{"compound": "gallium sesquitelluride (Ga2Te3)", "space_group": "Cc", "method": "DFT-r2SCAN", "remark": "without LO-TO splitting", "highest optical phonon frequency at Γ [cm⁻¹]": 233}
{"compound": "Cu1 Hf1 K1 S3", "space_group": "Cmcm", "lab value": "optical gap 1.7 eV (roughly, at an unstated temperature, by diffuse reflectance, on a powder)", "method": "DFT-HSE06", "theoretical direct band gap [eV]": 1.68}
{"compound": "La1 O1 P1 Zn1", "space_group": "P4/nmm", "method": "DFT-HSE06", "HSE06 Fermi surface complexity factor for electrons": 1.3, "HSE06 conduction-band effective mass in the light-mass direction [m_0]": 0.20, "largest principal electron effective mass (HSE06) [m_0]": 0.97, "smallest HSE06-calculated vertical energy difference between the electron band and the next band near the CB edge [eV]": 0.52, "assured Nv*K* for electrons (HSE06)": 1.3, "assured electron density-of-states effective mass (HSE06) [m_0]": 0.32}
{"compound": "Mg1 Ni1 Te2 (10-11) surface", "space_group": "P-3m1", "method": "DFT-r2SCAN", "specific surface energy [J/m^2]": 0.43}
{"compound": "Ca1 Eu1 Nb1 O6 Tb1", "space_group": "P-1", "method": "Boltzmann equation in r²SCAN", "remark": "without scattering by spins", "ratio of maximum to minimum directional lattice thermal conductivity at 300 K from the Boltzmann transport equation with the r2SCAN functional": 1.13, "worst-direction phonon thermal conductivity kph at 300 K (Boltzmann transport, r2SCAN) [W/m·K]": 2.08, "BTE-calculated mean phonon thermal conductivity κph at 300 K using the r²SCAN functional [W/m·K]": 2.19}
{"compound": "Fe4 Sc1 Si2 (010) surface", "space_group": "Pnnm", "method": "DFT-r2SCAN", "work function [eV]": 3.76}
{"compound": "Ca1 Ir4 Si3", "space_group": "P4/mmm", "method": "DFT-r2SCAN", "theoretical energy gap [eV]": 0.00}
{"compound": "La1 Li2 Nb2 O7", "space_group": "I4/mmm", "method": "DFT-r2SCAN", "atomic volume [Å³/atom]": 12.0}
{"compound": "Ba1 O8 V3", "space_group": "P2_1/m", "method": "r²SCAN+U", "formation energy from the elements [eV/atom]": -2.67}
{"compound": "K2 Pt1 S2", "space_group": "Immm", "method": "r²SCAN+rVV10", "bulk modulus B [GPa]": 43}
{"compound": "Na1 O8 Ta3", "space_group": "P2_1/c", "method": "DD-r²SCANH with spin-orbit coupling", "Eg^dir − Eg (DD-r2SCANH) [eV]": 0.07}
{"compound": "O4 Ti1 V2 (110) surface", "space_group": "Fd-3m", "method": "r²SCAN+U", "specific surface energy [J/m^2]": 1.81}
{"compound": "ordered MgSe0.5S0.5", "space_group": "Pna2_1", "system": "temperature: 600, bands: hse06, carriers: electrons, doping: 19", "method": "AMSET without the carriers' screening of phonons (r²SCAN's bands fitted to HSE06's, with spin-orbit coupling)", "μe (AMSET, 600 K) [cm²/Vs]": 47, "electron drift mobility along the second-best axis at T = 600 K from AMSET [cm²/Vs]": 47, "relative contribution of polar optical phonons to electron scattering in the pure crystal at 600 K [%]": 93, "polar optical phonon scattering rate of electrons in the pure crystal at 600 K [per ps]": 138.1, "AMSET carrier mobility at an n-type doping level of 10¹⁹ cm⁻³ and T = 600 K [cm²/Vs]": 36, "electrical conductivity at an electron concentration of 10¹⁹ cm⁻³ and 600 K (AMSET) [S/cm]": 57}
{"compound": "TiP-type HfAs", "space_group": "P63/mmc", "method": "Ziman's formula (on r²SCAN's electron-phonon coupling, with PBEsol's spin-orbit correction)", "relative increase in electron-phonon resistivity with temperature at 300 K in r²SCAN (spin-orbit correction included, if any) [% per K]": 0.354}
{"compound": "Na1 Sc3 Se4", "space_group": "P6_3/mmc", "method": "DFT-r2SCAN", "atomic volume [Å³/atom]": 21.8}
{"compound": "B1 Pt6 (001) surface", "space_group": "C2/c", "method": "DFT-r2SCAN", "specific surface energy [J/m^2]": 1.57}
{"compound": "Au1 La2", "space_group": "Pnma", "method": "r²SCAN+D4", "calculated density [g/cm3]": 8.70, "energy relative to competing phases [meV per atom]": -10, "N(EF) [per eV per atom]": 0.89}
{"compound": "As3 K1 Si3", "space_group": "Pbam", "method": "G0W0@r²SCAN, before the exciton", "theoretical G0W0 band gap without excitonic effects [eV]": 2.39}
{"compound": "Br2 Cl1 Hg3 Sb1", "space_group": "Pm", "system": "carriers: both", "method": "DFT-HSE06", "smallest HSE06-calculated vertical energy difference between the electron band and the next band near the CB edge [eV]": 0.79, "minimum direct CB1–CB2 splitting near the CBM (HSE06, up to 5 eV) [eV]": 0.79, "HSE06 hole effective mass along the lightest direction [m_0]": 0.09, "HSE06 hole effective mass along the heaviest direction [m_0]": 2.44, "m*_DOS,h (HSE06) [m_0]": 0.59, "assured HSE06 hole DOS effective mass [m_0]": 0.59}
{"compound": "In1 Sb2 Te4", "space_group": "R-3m", "system": "wavelength: 633, thickness: 10", "method": "r²SCAN+rVV10, for the best-conducting or the mean polarisation", "remark": "above a zero of ε1 at 0.41 eV that is too damped to count", "first plasmon energy Ep (best-conducting or mean polarisation) [eV]": 15.70}
{"compound": "F6 Mn1 Sr1", "space_group": "R-3", "method": "r²SCAN+U", "formation energy from the elements [eV/atom]": -3.23}
{"compound": "germanium(IV) oxide (GeO2)", "space_group": "Pa-3", "lab value": "GeO2 (rutile, P42/mnm): band gap 4.68 eV (10 K, optical absorption)", "method": "DFT-HSE06", "theoretical direct band gap [eV]": 3.15}
{"compound": "Cu1 Hg2 In1 Se4", "space_group": "Cm", "method": "DFT-HSE06", "atomic volume [Å³/atom]": 27.1}
{"compound": "In7Te10", "space_group": "R32", "method": "r²SCAN+rVV10, without spin-orbit coupling, over all directions", "electron effective mass [m_0]": 0.89}
{"compound": "lead scandium antimonate (Pb2ScSbO6)", "space_group": "C2/c", "method": "DFT-r2SCAN", "theoretical energy gap [eV]": 3.24}
{"compound": "N1 S1 Sc2", "space_group": "R-3m", "method": "DFT-r2SCAN", "formation energy from the elements [eV/atom]": -2.11}
{"compound": "Al(IO3)3", "space_group": "P63", "method": "r²SCAN, static, by perturbation theory", "largest static nonlinear optical coefficient d for parallel polarisations [pm/V]": 12.16, "powder-averaged static SHG coefficient [pm/V]": 10.171}
{"compound": "Cd5 Li2", "space_group": "C2/c", "method": "DFT-r2SCAN", "formation energy from the elements [eV/atom]": -0.19}
{"compound": "Ba1 O8 P2 Zr1 (10-12) surface", "space_group": "P-3m1", "method": "DFT-r2SCAN", "specific surface energy [J/m^2]": 0.65}
{"compound": "Hg1 P1 Sb1 Sn3", "space_group": "P2_1/m", "method": "r²SCAN+rVV10", "atomic volume [Å³/atom]": 27.0}
{"compound": "Hf3 O8 Sn1", "space_group": "P1", "system": "temperature: 300, mass of: Sn, mass: 178.5", "method": "Boltzmann equation in r²SCAN, with Sn's mass set to 178.5", "r2SCAN Boltzmann-transport lattice thermal conductivity κ_lat at 300 K, averaged over x, y and z, with the mass of one element artificially changed [W/m·K]": 7.05, "largest eigenvalue of κ_lat (r2SCAN, phonon BTE, T = 300 K, one element's mass altered) [W/m·K]": 7.70, "lattice thermal conductivity along the least conductive direction at 300 K (BTE, r2SCAN, one element's atomic mass modified) [W/m·K]": 6.07, "κL,max/κL,min at 300 K (r²SCAN, BTE, mass of one element modified)": 1.27, "direction-averaged κL at 300 K without isotope scattering (r2SCAN phonon BTE, modified atomic mass for one element) [W/m·K]": 7.09, "average phonon linewidth-to-frequency ratio at 300 K from the r2SCAN Boltzmann transport equation with the mass of one element modified [%]": 1.70}
{"compound": "C3 Nb2 Zr1", "space_group": "Immm", "method": "r²SCAN with the coupling to phonons", "electronic heat capacity coefficient γel (r2SCAN functional) [mJ/(mol K²)]": 7.46}